Simulation summary

Calculations on Ba2SrCaSe3S [P1, No. 1] with HSE yield a lattice constant a of 8.926 Å, a lattice constant b of 8.927 Å, a lattice constant c of 8.942 Å, a density of 4.421 g/cm³, a mean distance to the nearest neighbour of 3.088 Å and a mean distance from Sr to its 6 nearest neighbours of 3.106 Å.
With rev-vdW-DF2, we obtain for Sb_Te in ordered GaTe0.5Se0.5 [P6_3mc, No. 186] (12.5% Sb-doped, under +0.8% (0001) epitaxial strain) a lattice constant a of 3.987 Å, a lattice constant c of 16.26 Å, a mean distance from the doped site to its 3 nearest neighbours of 2.637 Å and a change in volume per atom of -0.768 %.
With r²SCAN, we obtain for Y_Ag in tetragonal silver gallium sulfide (substitution level 1/16) a lattice constant a of 5.784 Å, a lattice constant c of 10.46 Å, a mean distance from the doped site to its 4 nearest neighbours of 2.650 Å and a change in volume per atom of 1.644 %.
Calculations on Pb substituting for Ga (site 3 of 4) in Ga4AlN2P3 [R3m] (1 in 12) with r²SCAN yield a lattice constant a of 3.642 Å, a lattice constant c of 44.51 Å, a mean distance from the doped site to its 4 nearest neighbours of 2.582 Å and a change in volume per atom of 3.061 %.
With r²SCAN, we obtain for TiFeIrIn [F-43m] a lattice constant a of 6.187 Å, a density of 11.52 g/cm³, a mean distance to the nearest neighbour of 2.679 Å and a mean distance from Ir to its 8 nearest neighbours of 2.679 Å.
Calculations on Ni_Si in Cr4Al13Si4 [I-4m2, No. 119] (substitution level 1/8) with GGA-PBEsol yield a lattice constant a of 7.649 Å, a lattice constant c of 10.81 Å, a mean distance from the doped site to its 4 nearest neighbours of 2.416 Å and a change in volume per atom of -0.263 %.
With GGA-PBEsol, we obtain for monoclinic europium(II) iodide a lattice constant a of 7.430 Å, a lattice constant b of 8.106 Å, a lattice constant c of 7.770 Å, a density of 5.820 g/cm³, a mean distance to the nearest neighbour of 3.227 Å and a β of the conventional cell of 98.24 °. As measured, it has a = 7.64, b = 8.26, c = 7.88 Å (X-ray diffraction, on the paper's own axes) and a density of 5.5 g/cm³ (monoclinic, 298 K).
Calculations on Sc_Sr in Ba5Sr2Ca5 [C2/m, No. 12] (substitution level 1/6) with r²SCAN yield a lattice constant a of 14.10 Å, a lattice constant b of 6.670 Å, a lattice constant c of 13.98 Å, a mean distance from the doped site to its 14 nearest neighbours of 4.208 Å and a change in volume per atom of -2.828 %.
Calculations on ZrIr3B4 [P6_3/m, No. 176] with r²SCAN yield a lattice constant a of 7.586 Å and a lattice constant c of 3.527 Å.
Calculations on Cd substituting for Ag in AgIBr2 [C2/m] (1 in 8) with r²SCAN yield a lattice constant a of 7.498 Å, a lattice constant b of 4.211 Å, a lattice constant c of 8.108 Å, a mean distance from the doped site to its 6 nearest neighbours of 2.823 Å and a change in volume per atom of 0.284 %.
With r²SCAN, we obtain for YScPd2 [Fm-3m] a lattice constant a of 6.804 Å, a density of 7.312 g/cm³, a mean distance to the nearest neighbour of 2.946 Å and a shortest distance between two atoms of 2.946 Å.
Calculations on Pt_Ir in Hf3Ir2CuAl3 [P31m, No. 157] (substitution level 1/6) with r²SCAN yield a lattice constant a of 7.142 Å, a lattice constant c of 3.401 Å, a mean distance from the doped site to its 9 nearest neighbours of 2.761 Å and a change in volume per atom of 0.474 %.